DFT results

Calculations on brucite-type H2CdO2 (under biaxial strain of +0.5% in the (0001) plane) with MACE-MPA-0+D3(BJ) (machine-learned potential) yield a cell volume per atom of 10.2 Å^3/atom. Measurements on unstrained H2CdO2 (Cm) find a volume of 9.85 Å³/atom (diffraction).